DFT results

Within revPBE, GaAlNAs (No. 25) (using the GaAlNP cell parameters) is found to have a N(E) within ~0.2 eV of E_F of 0.136 states/eV per atom.
TaWMoRu (No. 216) ((001) plane strained biaxially by +3%, remaining dimensions unchanged) was studied in GGA-PBE, where its N(E) within ~0.2 eV of E_F equals 0.865 states/eV per atom, its ⟨v_F⟩ equals 3.482 10⁵ m/s, its energy relative to the unstrained structure equals 52.21 meV atom⁻¹ and its direction-averaged in-plane stress σ_ip (positive for tension) equals 16.11 GPa.
HfWC2 (No. 123) (using the HfTiC2 cell parameters) was studied in PW91, where its N(E) within ~0.2 eV of E_F equals 0.369 states/eV per atom and its ⟨v_F⟩ equals 7.440 10⁵ m/s.
Mn2Fe3Co3 (Pmm2) (+2.4% uniaxial strain along [100]) was studied in r²SCAN, where its N(E) within ~0.2 eV of E_F equals 1.007 states/eV per atom, its spin polarisation near the Fermi level equals -49.59 % and its largest local spin magnetic moment μ_spin equals 2.956 Bohr magnetons.
Within DFT-LDA, W2RuAl5 (P4/mmm) (+1.12% shear strain between [100] and [001]) is found to have a N(E) within ~0.2 eV of E_F of 0.547 states/eV per atom and a shear stress of 1.165 GPa.
Within PBE+D3(BJ), ordered Sn0.5Ge0.5Se2 (No. 10) (remark: doubtful) is found to have a N(E) within ~0.2 eV of E_F of 0.137 states/eV per atom.
NiAu2InSn (P3m1) (at 4.5 GPa) was studied in GGA-PBE, where its N(E) within ~0.2 eV of E_F equals 0.397 states/eV per atom.
hcp Y (P63/mmc) was studied in r²SCAN, where its N(E) within ~0.2 eV of E_F equals 1.884 states/eV per atom and its ⟨v_F⟩ equals 2.813 10⁵ m/s.
Within r²SCAN, YPtSn (No. 216) is found to have a N(E) within ~0.2 eV of E_F of 0.962 states/eV per atom and a ⟨v_F⟩ of 3.359 10⁵ m/s.
Within GGA-PBEsol, CuPt-ordered InGaSb2 (R3m) is found to have a N(E) within ~0.2 eV of E_F of 0.027 states/eV per atom and a total energy with respect to the P3m1 structure of -1.99 meV atom⁻¹.
Within r²SCAN, bcc molybdenum is found to have a N(E) within ~0.2 eV of E_F of 0.561 states/eV per atom, a ⟨v_F⟩ of 8.299 10⁵ m/s, a Voigt–Reuss–Hill shear modulus of 123.8 GPa, a Young's modulus (Voigt–Reuss–Hill average) of 322.4 GPa, an elastic modulus C11 of 489.6 GPa and an elastic modulus C12 of 162.9 GPa. When it is measured, the shear modulus is 120 GPa (polycrystal, arc-cast), the Young's modulus is 324 GPa (bcc, 298 K), the C11 is 441 GPa (cubic, single crystal, 298 K, adiabatic) and the C12 is 163 GPa (body-centered cubic, quoted earlier experiment).
ordered Hf0.5Ti0.5Si2 (No. 22) was studied in GGA-PBEsol, where its N(E) within ~0.2 eV of E_F equals 0.348 states/eV per atom.
Within BLYP, Ag3Zn (No. 221) (remark: doubtful) is found to have a N(E) within ~0.2 eV of E_F of 0.305 states/eV per atom.
TaMoS4 (No. 187) ((0001) plane strained biaxially by +2.4%) was studied in PBE+D3(BJ), where its N(E) within ~0.2 eV of E_F equals 0.404 states/eV per atom, its energy relative to the unstrained structure equals 15.76 meV atom⁻¹ and its direction-averaged in-plane stress σ_ip (positive for tension) equals 5.880 GPa.
Within rev-vdW-DF2, tantalum nitride (No. 194) is found to have a N(E) within ~0.2 eV of E_F of 0.165 states/eV per atom.
Ru2Co2PdNi3 (No. 25) (using the Fe2Co2PdNi3 cell parameters) was studied in WC, where its N(E) within ~0.2 eV of E_F equals 1.541 states/eV per atom, its spin polarisation near the Fermi level equals -10.48 % and its largest local spin magnetic moment μ_spin equals 1.272 Bohr magnetons.
Within DFT-LDA, Fe3Ge (No. 225) is found to have a N(E) within ~0.2 eV of E_F of 0.734 states/eV per atom, a ⟨v_F⟩ of 3.000 10⁵ m/s, a spin polarisation near the Fermi level of -24.93 % and a largest local spin magnetic moment μ_spin of 2.621 Bohr magnetons. As measured, Fe3Ge (Pm-3m) has an ordered moment of 2.2 μB (for Fe, by magnetisation measurements).
SbVSe4 (No. 187) was studied in DFT-LDA, where its N(E) within ~0.2 eV of E_F equals 0.460 states/eV per atom, its spin polarisation near the Fermi level equals -26.97 % and its largest local spin magnetic moment μ_spin equals 1.132 Bohr magnetons.
Pt2Pd2GeSi3 (Pm) (at 10 GPa) was studied in optB88-vdW, where its N(E) within ~0.2 eV of E_F equals 0.241 states/eV per atom.
NiIrCl6 (No. 5) (-3% [100] uniaxial strain) was studied in DFT-LDA, where its N(E) within ~0.2 eV of E_F equals 0.536 states/eV per atom, its spin polarisation near the Fermi level equals 94.33 %, its largest local spin magnetic moment μ_spin equals 0.763 Bohr magnetons, its energy relative to the unstrained structure equals 4.043 meV atom⁻¹ and its uniaxial stress σ (positive in tension) equals -2.274 GPa.
Zn5Ge (No. 155) was studied in PBE+D3(BJ), where its N(E) within ~0.2 eV of E_F equals 0.222 states/eV per atom.
Within GGA-PBE, HfW2N3 (P-3m1) is found to have a N(E) within ~0.2 eV of E_F of 0.414 states/eV per atom.
Ti3Pd3GeSi2 (P-62m) (-3.6% biaxial strain in the (0001) plane, other dimensions held) was studied in GGA-PBE, where its N(E) within ~0.2 eV of E_F equals 0.535 states/eV per atom, its energy relative to the unstrained structure equals 49.75 meV atom⁻¹ and its direction-averaged in-plane stress σ_ip (positive for tension) equals -15.73 GPa.
Cd2InAs (No. 194) (under an applied pressure of 2 GPa) was studied in GGA-PBEsol, where its N(E) within ~0.2 eV of E_F equals 0.352 states/eV per atom.
Re3Mn3In2C2 (No. 47) was studied in GGA-PBEsol (remark: not the ground state), where its N(E) within ~0.2 eV of E_F equals 0.828 states/eV per atom, its spin polarisation near the Fermi level equals 0.37 %, its largest local spin magnetic moment μ_spin equals 2.293 Bohr magnetons and its ΔE relative to the P4mm configuration equals -23.87 meV atom⁻¹.
IrCu2NiAl4 (No. 25) was studied in GGA-PBE, where its N(E) within ~0.2 eV of E_F equals 0.312 states/eV per atom.
Within r2SCAN+rVV10, Ti3Ni3Al2 (Pm) (+1% biaxial strain in the (001) plane) is found to have a N(E) within ~0.2 eV of E_F of 0.856 states/eV per atom.
Within r²SCAN, LaCu2 (No. 191) is found to have a N(E) within ~0.2 eV of E_F of 0.578 states/eV per atom and a ⟨v_F⟩ of 5.700 10⁵ m/s.
Ti2PdZn (No. 123) ((001) plane strained biaxially by -1%) was studied in GGA-PBEsol, where its N(E) within ~0.2 eV of E_F equals 1.062 states/eV per atom, its ⟨v_F⟩ equals 2.606 10⁵ m/s, its energy relative to the unstrained structure equals 1.028 meV atom⁻¹ and its direction-averaged in-plane stress σ_ip (positive for tension) equals -0.905 GPa.
A 2D slab of niobium diselenide (biaxial strain ε_∥ = -2.4%) was studied in r²SCAN, where its N(E) within ~0.2 eV of E_F equals 0.847 states/eV per atom, its energy relative to the unstrained structure equals 18.03 meV atom⁻¹ and its average in-plane stress (tensile positive) equals -3.441 N/m.
Within WC, NiAl2 (No. 71) (shear strain of +2.4% between the [010] and [001] directions) is found to have a N(E) within ~0.2 eV of E_F of 0.268 states/eV per atom and a ⟨v_F⟩ of 7.677 10⁵ m/s.
Within r²SCAN, Pt5InAs (No. 123) is found to have a N(E) within ~0.2 eV of E_F of 0.159 states/eV per atom.